At the r2SCAN level, Co4GeSi in Pbam shows a largest atomic moment of 1.95 μB, a magnetisation of 0.76 T, a size of the spin polarisation at Fermi level of 24 % and a lead of parallel spins over the best other order of 22 meV per magnetic atom.
According to r²SCAN+U, La3TiO6 in P-1 has a largest atomic moment of 0.68 μB, a magnetisation of 0.00 T and a lead of parallel spins over the best other order of -2 meV per magnetic atom.
According to r2SCAN, Sc<sub>3</sub>ZrN in P-3m1 (remark: the magnetic order is undecided) has a largest atomic moment of 0.54 μB, a magnetisation of 0.16 T and a size of the spin polarisation at Fermi level of 5 %.
According to r2SCAN, Fe6Pd in C2/m has a largest atomic moment of 2.96 μB, a magnetisation of 2.32 T, a size of the spin polarisation at Fermi level of 41 % and a lead of parallel spins over the best other order of 126 meV per magnetic atom.
At the r²SCAN+U level, NiCr2ZrO6 in Pca21 (remark: the magnetic order is undecided) shows a largest atomic moment of 2.39 μB, a magnetisation of 0.46 T and a lead of parallel spins over the best other order of -45 meV per magnetic atom.
According to r2SCAN, Ce<sub>2</sub>Mn<sub>3</sub>CoB<sub>12</sub> in Pmm2 has a largest atomic moment of 1.85 μB, a magnetisation of 0.00 T, a size of the spin polarisation at Fermi level of 0.00 % and a lead of parallel spins over the best other order of -84 meV per magnetic atom.
According to r2SCAN, Cu<sub>2</sub>RuWO<sub>6</sub> in P1 (remark: the magnetic order is undecided) has a largest atomic moment of 0.87 μB, a magnetisation of 0.01 T and a size of the spin polarisation at Fermi level of 16 %.
At the r²SCAN+rVV10 level, LiCoTaS<sub>3</sub> in P3m1 shows a largest atomic moment of 2.02 μB, a magnetisation of 0.00 T and a lead of parallel spins over the best other order of -162 meV per magnetic atom.
At the r²SCAN+U+rVV10 level, BiNi<sub>3</sub>O<sub>6</sub> in P-31c shows a largest atomic moment of 1.66 μB, a magnetisation of 0.00 T and a lead of parallel spins over the best other order of -15 meV per magnetic atom.
According to r²SCAN+U, SrCuCoF<sub>7</sub> in C2/c has a largest atomic moment of 3.00 μB, a magnetisation of 0.00 T and a lead of parallel spins over the best other order of -30 meV per magnetic atom.
According to r2SCAN, V<sub>3</sub>Ni<sub>6</sub>ZnGa<sub>2</sub> in P-3m1 (remark: the magnetic order is undecided) has a largest atomic moment of 0.64 μB, a magnetisation of 0.00 T, a size of the spin polarisation at Fermi level of 0.00 % and a lead of parallel spins over the best other order of -1 meV per magnetic atom.
According to r²SCAN+U, CuRu<sub>3</sub>O<sub>8</sub> in Cmmm has a largest atomic moment of 0.99 μB, a magnetisation of 0.11 T and a size of the spin polarisation at Fermi level of 53 %.
According to r2SCAN, LaOsO4 in P21/c has a largest atomic moment of 1.13 μB, a magnetisation of 0.00 T and a lead of parallel spins over the best other order of -248 meV per magnetic atom.
At the r2SCAN level, Na<sub>2</sub>OsF<sub>7</sub> in Fd-3m shows a largest atomic moment of 1.40 μB, a magnetisation of 0.00 T and a lead of parallel spins over the best other order of -6.5 meV per magnetic atom.
According to r2SCAN, Fe4Nb18O51 in C2/m has a largest atomic moment of 3.47 μB, a magnetisation of 0.00 T and a lead of parallel spins over the best other order of -384 meV per magnetic atom.
According to r²SCAN+U, FeIn<sub>2</sub>AlO<sub>6</sub> in Pmmn has a largest atomic moment of 3.88 μB, a magnetisation of 0.00 T and a lead of parallel spins over the best other order of -92 meV per magnetic atom.
According to r2SCAN, TaVWCrAgAl in P4mm has a largest atomic moment of 3.33 μB, a magnetisation of 0.02 T and a size of the spin polarisation at Fermi level of 5 %.
According to r2SCAN, Co<sub>2</sub>CuAl<sub>3</sub> in P4/mmm has a largest atomic moment of 0.71 μB, a magnetisation of 0.00 T, a size of the spin polarisation at Fermi level of 0.00 % and a lead of parallel spins over the best other order of -6 meV per magnetic atom.
At the r²SCAN+rVV10 level, CrAs in P4/nmm (remark: the magnetic order is undecided) shows a largest atomic moment of 2.99 μB, a magnetisation of 0.00 T, a size of the spin polarisation at Fermi level of 0.00 % and a lead of parallel spins over the best other order of -3 meV per magnetic atom. In the lab, CrAs (orthorhombic MnP-type, Pnma) shows an ordered moment of 1.7 μB (powder, for Cr, neutron diffraction). In the lab, CrAs (zincblende, F-43m) shows a saturation magnetisation of 0.704 T.
According to r2SCAN, Fe<sub>4</sub>N in P6<sub>3</sub>/mmc has a largest atomic moment of 3.12 μB, a magnetisation of 2.36 T, a size of the spin polarisation at Fermi level of 50 % and a lead of parallel spins over the best other order of 29 meV per magnetic atom. In the lab, Fe4N (Pm-3m) shows a saturation magnetisation of 1.75 T (293 K). In the lab, Fe4N (perovskite type, Pm-3m) shows an ordered moment of 2 μB (for Fe, Fe(f) site).
According to r2SCAN, Cr<sub>2</sub>Pt<sub>4</sub>Si in I4/mmm has a largest atomic moment of 3.24 μB, a magnetisation of 0.00 T, a size of the spin polarisation at Fermi level of 0.00 % and a lead of parallel spins over the best other order of -407 meV per magnetic atom.
According to r2SCAN, BaNi<sub>2</sub>Fe<sub>2</sub>N<sub>4</sub> in Pm has a largest atomic moment of 3.01 μB, a magnetisation of 0.06 T, a size of the spin polarisation at Fermi level of 24 % and a lead of parallel spins over the best other order of -208 meV per magnetic atom.
According to r2SCAN, V<sub>2</sub>AuGe in P1 has a largest atomic moment of 2.33 μB, a magnetisation of 0.00 T and a size of the spin polarisation at Fermi level of 2 %.
At the r2SCAN level, Gd2TaO5 in Pnma shows a largest atomic moment of 6.86 μB, a magnetisation of 0.00 T and a lead of parallel spins over the best other order of -6 meV per magnetic atom.
At the r²SCAN+rVV10 level, ordered CrSeI<sub>0.5</sub>Br<sub>0.5</sub> in Pm (remark: the magnetic order is undecided) shows a largest atomic moment of 2.97 μB, a magnetisation of 0.47 T and a lead of parallel spins over the best other order of 1 meV per magnetic atom.
According to HSE06, ThVO<sub>4</sub> in I4<sub>1</sub>/amd has a largest atomic moment of 0.72 μB, a magnetisation of 0.00 T and a lead of parallel spins over the best other order of -3 meV per magnetic atom.
According to r2SCAN, Mn<sub>4</sub>Zn<sub>3</sub>Ga<sub>2</sub> in I4/mmm has a largest atomic moment of 3.81 μB, a magnetisation of 0.00 T, a size of the spin polarisation at Fermi level of 0.00 % and a lead of parallel spins over the best other order of -17 meV per magnetic atom.
At the r2SCAN level, Mg<sub>4</sub>Co<sub>4</sub>MnAl<sub>4</sub>Ge<sub>3</sub>O<sub>24</sub> in R-3 shows a largest atomic moment of 2.58 μB, a magnetisation of 0.00 T and a lead of parallel spins over the best other order of -28 meV per magnetic atom.
At the r²SCAN+U+rVV10 level, TiW2O7 in P-1 shows a largest atomic moment of 0.67 μB, a magnetisation of 0.00 T and a lead of parallel spins over the best other order of -124 meV per magnetic atom.
At the r²SCAN+U level, Ba<sub>2</sub>MnF<sub>7</sub> in C2/c shows a largest atomic moment of 3.26 μB and a lead of parallel spins over the best other order of -19 meV per magnetic atom.
According to r2SCAN, Mn2CuIn in F-43m has a largest atomic moment of 3.96 μB, a magnetisation of 0.04 T, a size of the spin polarisation at Fermi level of 6 % and a lead of parallel spins over the best other order of -286 meV per magnetic atom.
At the r²SCAN+rVV10 level, CsMn<sub>2</sub>SbBr<sub>2</sub> in P222 shows a largest atomic moment of 4.40 μB, a magnetisation of 0.00 T, a size of the spin polarisation at Fermi level of 67 % and a lead of parallel spins over the best other order of -227 meV per magnetic atom.